## SiGe$_3$ (space group #187), uniaxial strain ε = +2% along [1-100]
LDA results
E$_{strain}$: 3.944 meV atom⁻¹
σ (uniaxial, tension positive): 2.962 GPa

## MgZn$_3$O$_4$ (space group #6), ordered, space group Pm, 38% unlike pairs
HSE06@PBE results
calculated VBM–CBM gap: 3.16 eV
measured: Mg0.25Zn0.75O (alloy, wurtzite, P63mc): band gap = 3.8 eV (film, 300 K, optical absorption)

## CsBC$_7$ (space group #38)
PBEsol results
volume: 14.6 Å³/atom

## CoNi$_4$Si$_{10}$ (space group #166)
GFN1-xTB (tight binding) results
volume: 14.6 Å³/atom